Simulation summary

Calculations on Ag6SiMoO8 (#146) ((10-10)-plane biaxial strain: +0.75%) with DFT (PBE) yield a strain energy of 0.243 meV atom⁻¹ and a half-trace of the in-plane stress tensor (compression negative) of 0.408 GPa. Calculations on PtGeSeTe (#123) with DFT (PBEsol) yield an atomic volume of 20.7 Å3/atom. Calculations on tetragonal PtS ((001)-plane biaxial strain: +1.5%) with GFN1-xTB (tight binding) (remark: doubtful: it relaxed to a cell whose proportions differ from the given one's by over 8%) yield an atomic volume of 18.9 Å3/atom. Measurements on unstrained PtS (P42/mmc) find a volume of 18.36 Å³/atom (diffraction). With GW (G0W0@PBE), we obtain for Mg3PAs (Pmm2) (-1.5% biaxial strain in the (010) plane) a calculated energy band gap of 1.86 eV. Calculations on Si2N2O (#36) with DFT (PBE) yield an atomic volume of 12.3 Å3/atom. In the lab, it shows a volume of 11.81 Å³/atom (diffraction). Calculations on Ga2AlP3 (#119) (at the lattice parameters of Ga2AlAs3) with DFT (LDA) yield a harmonic mean of the directional hole effective masses of 0.191 m_e, a G_VRH of 47.87 GPa, an E_VRH of 109.7 GPa, an elastic constant C11 of 121.3 GPa and an elastic constant C12 of 6.09 GPa. Calculations on Zr2Ti2Si3Ge (Pm) with MACE-MPA-0 (machine-learned potential) yield an incompressibility of 144 GPa. Calculations on SnPtSe4 (C2/m) with r²SCAN+rVV10 yield a DOS at the Fermi level of 0.067 states/eV per atom.